Within PBE+D3(BJ), AuInF4 (Cmmm, No. 65) (remark: without LO-TO splitting) is found to have a highest Γ-point phonon frequency of 445 cm-1.

Within MACE-MPA-0 (machine-learned potential), TaMoN2 (P-6, No. 174) (remark: without LO-TO splitting) is found to have a highest Γ-point phonon frequency of 544 cm-1.

Pb2SnNbO6 (P4/mmm, No. 123) was studied in SevenNet-l3i5 (machine-learned potential) (remark: without LO-TO splitting), where its highest Γ-point phonon frequency equals 587 cm-1.

Within DFT-r2SCAN, NbW (Cmmm, No. 65) (remark: without LO-TO splitting) is found to have a highest Γ-point phonon frequency of 230 cm-1.

Zn3PAs (Cmme) was studied in MACE-MPA-0 (machine-learned potential) (remark: without LO-TO splitting), where its highest Γ-point phonon frequency equals 292 cm-1.

Within PET-MAD-S 1.6 (machine-learned potential), TaCu (P4/nmm, No. 129) (remark: without LO-TO splitting) is found to have a highest Γ-point phonon frequency of 207 cm-1.

sodium oxide (Fm-3m, No. 225) (uniaxial strain ε = -2.4% along [111]) was studied in DFT-PBE (remark: without LO-TO splitting), where its highest Γ-point phonon frequency equals 299 cm-1.

HgZnS2 (P3m1) was studied in Stillinger-Weber (force field) (remark: without LO-TO splitting), where its highest Γ-point phonon frequency equals 450 cm-1.

hexagonal close-packed zinc (uniaxial strain ε = +1% along [0001]) was studied in DFT-PBE (remark: without LO-TO splitting), where its highest Γ-point phonon frequency equals 126 cm-1. Experiment gives unstrained Zn (hcp, P63/mmc) a highest zone-centre phonon of 4.57 THz (80 K, Γ3+ mode).

Within DFT-PBE, Cd2TeSe (P-4m2, No. 115) (-4.5% (001) biaxial strain) (remark: without LO-TO splitting) is found to have a highest Γ-point phonon frequency of 164 cm-1.

Na2PdC2 (P-3m1, No. 164) (+1.2% (0001) biaxial strain) was studied in DFT-PBEsol (remark: without LO-TO splitting), where its highest Γ-point phonon frequency equals 1843 cm-1. When unstrained Na2PdC2 (P-3m1) is measured, the highest zone-centre phonon is 1862 cm⁻¹ (powder, Raman).

Within PET-MAD-S 1.6 (machine-learned potential), ZrTiN2 (P4/mmm, No. 123) (uniaxial strain ε = +3% along [001]) (remark: without LO-TO splitting) is found to have a highest Γ-point phonon frequency of 546 cm-1.

Within SevenNet-l3i5+D3(BJ) (machine-learned potential), ScGa2AlS6 (R3, No. 146) (remark: without LO-TO splitting) is found to have a highest Γ-point phonon frequency of 375 cm-1.

Within PBE+D3(BJ), Al4TeSe2S (P3m1, No. 156) (remark: without LO-TO splitting) is found to have a highest Γ-point phonon frequency of 461 cm-1.

Within r2SCAN+D3(BJ), CdMg4SSe4 (Imm2, No. 44) (remark: without LO-TO splitting) is found to have a highest Γ-point phonon frequency of 355 cm-1.

NbTiSiGe (Pmmm, No. 47) was studied in DFT-PBEsol (remark: without LO-TO splitting), where its highest Γ-point phonon frequency equals 368 cm-1.

NbW2 (I4/mmm, No. 139) (-0.8% (001) biaxial strain) was studied in DFT-PBE (remark: without LO-TO splitting), where its highest Γ-point phonon frequency equals 244 cm-1.

A sheet of LiBr (+1.6% biaxial strain in its plane) was studied in PET-OMat-S (machine-learned potential) (remark: without LO-TO splitting), where its highest Γ-point phonon frequency equals 308 cm-1.

rock-salt BaS (Fm-3m) (+2% uniaxial strain along [110]) was studied in DFT-r2SCAN (remark: without LO-TO splitting), where its highest Γ-point phonon frequency equals 152 cm-1. Experiment gives unstrained BaS (Fm-3m) a highest zone-centre phonon of 150 cm⁻¹ (infrared reflection TO mode).

Within DFT-PBE, In4P2AsSb (R3m, No. 160) (remark: without LO-TO splitting) is found to have a highest Γ-point phonon frequency of 298 cm-1.

Pb3ZrSn2O9 (Cmmm, No. 65) was studied in SevenNet-0 (machine-learned potential) (remark: without LO-TO splitting), where its highest Γ-point phonon frequency equals 759 cm-1.

Within MACE-MPA-0 (machine-learned potential), YBiH2O4 (Pm, No. 6) (remark: without LO-TO splitting) is found to have a highest Γ-point phonon frequency of 3674 cm-1.

Hf2Zr2Ti3N7 (R3m) was studied in PET-OMAD-S (machine-learned potential) (remark: without LO-TO splitting), where its highest Γ-point phonon frequency equals 573 cm-1.

Ca4ZnO5 (R-3m, No. 166) was studied in rigid-ion Morse (force field) (remark: without LO-TO splitting), where its highest Γ-point phonon frequency equals 634 cm-1.